DFT results

Crystal  Symmetry  System  experimental value  Theory  Remark  Result
In1 Sb3 Se1 Te5  R3m  -  -  HSE06+D3(BJ)  -  calculated bandgap energy 0.37 eV
Au2 Ge2 La1  I4/mmm  -  -  HSE06  -  calculated bandgap energy 0.00 eV
PdCu4  I4/m  +2.25% uniaxial strain along [001], other dimensions held  -  MEAM (force field)  -  lowest optical phonon frequency at Γ (imaginary shown as negative) 148.2 cm^-1
Al3 As1 P2  C2/m  -  -  PET-OMAD-S (machine-learned potential)  -  lowest optical phonon frequency at Γ (imaginary shown as negative) 55.88 cm^-1
ordered ZrS1.5Se0.5  P-3m1  -  -  MACE-MPA-0+D3(BJ) (machine-learned potential)  -  mean atomic volume 22.7 Å^3/atom
Cu1 Ge2 La2 Pd1  P-6m2  -  -  HSE06  -  mean atomic volume 22.8 Å^3/atom
chalcopyrite CuGaSe2  -  uniaxial [100] strain of -1.6%  unstrained CuGaSe2 (chalcopyrite, I-42d): band gap = 1.72 eV  r2SCAN+D3(BJ)-ATM  -  calculated bandgap energy 0.64 eV
Ca4ZnHg3As4  P1  -  -  PET-MAD-S 1.6+D3(BJ) (machine-learned potential)  -  bulk modulus B 50 GPa
rock-salt InN  Fm-3m  -1% uniaxial strain along [111]  unstrained InN (P63mc): volume = 15.39 Å³/atom (diffraction)  r2SCAN+rVV10  -  mean atomic volume 12.5 Å^3/atom
Be2 Cu1 In1 S4  I-42m  lattice parameters set to Be2CuGaS4 values  -  r2SCAN  without LO-TO splitting  highest Γ-point phonon frequency 583 cm^-1
TiNi2Ge  P63/mmc  -  -  PBEsol  -  lowest optical phonon frequency at Γ (imaginary shown as negative) 100.7 cm^-1; ρab (phonon-limited, 300 K) 28.30 uOhm cm; ρph(300 K) along c 91.65 uOhm cm; λ 0.386; 300 K electron mean free path 5.518 nm
Ta4 Ti1  R-3m  under biaxial strain of -3.6% in the (0001) plane  -  EAM (force field)  -  lowest optical phonon frequency at Γ (imaginary shown as negative) 104.4 cm^-1
Cu4 Sn1 Zn1  F-43m  -  -  LDA  -  calculated bandgap energy 0.00 eV
AlB2-type MnB2  P6/mmm  under uniaxial strain of +1.5% in the [1-100] direction, other dimensions fixed  unstrained MnB2 (P6/mmm): saturation moment per atom = 0.19 μB (per Mn atom, corrected for Mn3B4 impurity)  HSE06  -  magnetization M 0.00 μ_B/atom
CaY2Pt2Au  I4mm  -  -  r2SCAN  -  lowest optical phonon frequency at Γ (imaginary shown as negative) 39.89 cm^-1
As4 Be1 Ge2 Zn1  I-4  under +2.25% shear between [100] and [001]  -  PBEsol  without LO-TO splitting  highest Γ-point phonon frequency 520 cm^-1